First-principles data

crystal; space group; method; result; measured
Ru2Tl2O7; Fd-3m, #227; r²SCAN; ΔHf -1.04 eV per atom; -
yttrium indate (YInO3); P63cm, #185; r²SCAN; cell volume per atom 14.0 A^3/atom; volume = 13.86 Å³/atom (diffraction)